Computed values

Task: estimate the GW (G0W0 from PBE) result for 3R-MoTe2 in R3m.
Answer: calculated smallest direct gap 1.336 eV
When MoTe2 (P63/mmc) is measured, the smallest direct gap is 1.06 eV (spectroscopic ellipsometry).

Task: estimate the PBE result for SnZnO<sub>2</sub> in Pm, monoclinic.
Answer: average electron effective mass 0.44 mₑ

Q: What does LDA give for spinel nickel chromite in Fd-3m, cubic (-1.5% axial strain in the [001] direction)?
A: The magnetic moment per atom is 0.57 μB/atom.
As measured, unstrained NiCr2O4 (spinel, Fd-3m) has a saturation moment per atom of 0.043 μB.

Q: What does PBE give for SnSi3O8 in C2/m (+2% uniaxial strain along [010])?
A: The energy difference ΔE with respect to the unstrained lattice is 4.927 meV per atom and the uniaxial stress (tension positive) is 8.689 GPa.